In₄Ga₃P₆As (space group R3m) was studied in DFT-PBEsol, where its calculated band gap equals 0.22 eV.

In₂AlAs₃ (space group I4̄m2) was studied in PBE0@PBE, where its calculated band gap equals 1.59 eV.

Within PBE0@PBE, spinel Si₃N₄ is found to have a calculated band gap of 5.42 eV. In experiments on it, the band gap is 4.8 eV (c (cubic)).

Within PBE0@PBE, W2Mo2Se7Te (space group Pm) (-1% biaxial strain in the (001) plane) is found to have a calculated band gap of 1.84 eV.

Within HSE06@PBE, GeSiO₄ (space group F4̄3m) is found to have a calculated band gap of 6.20 eV.

Within DFT-r2SCAN, pyrochlore In₂Si₂O₇ (at 6 GPa) is found to have a calculated band gap of 2.84 eV.

Within DFT (LDA), Mn₂CoNiGe₂ (space group P6̄m2) is found to have a calculated band gap of 0.00 eV.

RhCo₄Ni (space group Cm) (+3% (001) biaxial strain, out-of-plane dimension fixed) was studied in DFT-PBE, where its calculated band gap equals 0.00 eV.

Within DFT-r2SCAN, NaLaSn₂O₆ (space group Fm3̄m) is found to have a calculated band gap of 2.51 eV.

Within DFT-PBE, Ti2SiGe3 (space group C2) (+1% uniaxial strain along [001], other dimensions held) is found to have a calculated band gap of 0.00 eV.

Within GW (G0W0@PBE), SnSi₃O₈ (space group P2/m) (+1.5% axial strain in the [001] direction) is found to have a calculated band gap of 5.27 eV.

Within DFT-PBE, BiSn (space group Fm3̄m) is found to have a calculated band gap of 0.00 eV.

Within DFT-PBEsol, LaAl₂Pb₂ (space group P3̄m1) is found to have a calculated band gap of 0.00 eV.

LuYTa₂O₈ (space group P2) was studied in DFT-PBE, where its calculated band gap equals 3.96 eV.

Within GW (G0W0@LDA), cubic perovskite PbSnO₃ (space group Pm3̄m) is found to have a calculated band gap of 3.01 eV. As measured, PbSnO3 (Fd-3m) has a band gap of 2.8 eV (powder, UV-vis diffuse reflectance).

CdSeO₃ (space group Pnma) (strained +1.12% in shear between [010] and [100]) was studied in HSE06@PBE, where its calculated band gap equals 4.59 eV.

Within PBE+D3(BJ), BaSrO20 (space group P422) (+2% uniaxial strain along [110]) is found to have a calculated band gap of 0.00 eV.

Within DFT-PBE, anatase TiO2 (space group I41/amd) (-1.2% biaxial strain in the (001) plane) is found to have a calculated band gap of 2.22 eV. Experiment gives unstrained TiO2 (anatase, I41/amd) a band gap of 3.2 eV.

Within HSE06@PBE, SnGeSi₂O₈ (space group Pm) (ε_biax = +0.75% in the (001) plane) is found to have a calculated band gap of 4.14 eV.

In₃Al₃Sb₃PAs₂ (space group Cm) (at 0.5 GPa) was studied in DFT-PBE (remark: doubtful: so small a gap may close between the k-points), where its calculated band gap equals 0.07 eV.

Pb2Cd2S3Se (space group P3m1) was studied in HSE06@PBE, where its calculated band gap equals 1.87 eV.

Within r2SCAN+D3(BJ), Al₄SeS₃ (space group P3m1) (constrained to the Ga₄SeS₃ lattice) is found to have a calculated band gap of 1.40 eV.

Within DFT-HSE06, ZrTi₃O₈ (space group P2/m) (ε_biax = -3% in the (010) plane) is found to have a calculated band gap of 3.64 eV.

Co₃Zn₃As₂ (space group Pmm2) (constrained to the Pt₃Zn₃As₂ lattice) was studied in DFT-PBEsol, where its calculated band gap equals 0.00 eV.

Within PBE0@PBE, Mg2SiGeO6 (space group R3) (+1.5% biaxial strain in the (0001) plane) is found to have a calculated band gap of 7.22 eV.

Within DFT-PBEsol, a two-dimensional (2D) nanosheet of Hf₂ZrS₄Se₂ (+3.2% uniaxial strain along the shortest lattice vector, other dimensions fixed) is found to have a calculated band gap of 1.02 eV.

Within rev-vdW-DF2, Cd₂ZnF₆ (space group Immm) is found to have a calculated band gap of 2.89 eV.

Cu₃Ge (space group P6̄m2) (ε_biax = -0.75% in the (0001) plane) was studied in DFT-PBEsol, where its calculated band gap equals 0.00 eV.

Within DFT-PBEsol, HfTi₃ (space group Imm2) (+2.4% axial strain in the [100] direction) is found to have a calculated band gap of 0.00 eV.

Within AM05, In₂SbAs (space group P4̄m2) (at 4 GPa) is found to have a calculated band gap of 0.00 eV. In the lab, InAs0.50Sb0.50 (alloy, zinc blende, F-43m) shows a band gap of 0.11 eV (film, 5 K, magneto-infrared transmission).

WMo₃S₁₂ (space group Pm) was studied in r2SCAN+rVV10, where its calculated band gap equals 0.80 eV.

BaSc2SnO6 (space group R32) (at 4 GPa) was studied in DFT-PBEsol, where its calculated band gap equals 1.22 eV.